How well do first-principles methods describe U (Im-3m)?

Density
- calculated, r2SCAN: 20.05 g/cm³
- lab: 18.06 g/cm³ (γ)

Lattice constant a
- calculated, r2SCAN: 3.404 Å
- lab: 3.524 Å (γ)

Band gap
- calculated, PBEsol+SOC: 0.00 eV
- calculated, LAK: 0.00 eV
- calculated, vdW-DF2: 0.00 eV
- calculated, LDA: 0.00 eV
- calculated, PBEsol: 0.00 eV
- calculated, HSE06: 0.00 eV
- calculated, r2SCAN: 0.00 eV
- lab: 0 eV (γ (bcc), a metal, no gap)

Volume
- calculated, r2SCAN: 19.72 Å³/atom
- calculated, PET-OMat-S (machine-learned potential): 20.16 Å³/atom
- calculated, HSE06: 19.35 Å³/atom
- calculated, vdW-DF2: 24.01 Å³/atom
- calculated, PBEsol: 19.16 Å³/atom
- lab: 22.22 Å³/atom (diffraction)